Simulation summary

rock-salt ScSe in Fm-3m, (001) surface, 16.2 Å film by PET-OMat-S (machine-learned potential) => surface formation energy 0.2 J/m²
monoclinic MgAg₂(1 1 0) in C2/m, 11.9-Å-thick slab by DFT-PBE => mean NN distance 2.844 Å, separation of the film's two opposite outermost atomic planes 10.94 Å, shortest interatomic distance d_min 2.779 Å
orthorhombic KNaTe(0 0 1) in Pnma, 9.4-Å-thick slab by HSE06@PBE => ionisation energy 4.0 eV
cubic LiZn in Pm-3m by PBE+D3 (remark: doubtful: it includes the strain energy of another functional's geometry) => ΔEf -0.2 eV per atom
antiperovskite Ca3PbO in Pm-3m by PBE+D3(BJ) => average volume per atom 22 Å^3/atom [measured: volume 22.77 Å³/atom (diffraction)]
tetragonal CdZnTe₂ in I-42d by HSE06@PBE => computed band-gap energy 1.8 eV
Si2CGe in P3m1, Sn substituting for Ge, 1 in 9 by LAK => electronic density of states near the Fermi level (within about 0.4 eV) 0.179 states/eV per atom
InAs in Cmc21 by GFN1-xTB (tight binding) => average volume per atom 28 Å^3/atom [measured: InAs (F-43m): volume 27.79 Å³/atom (diffraction)]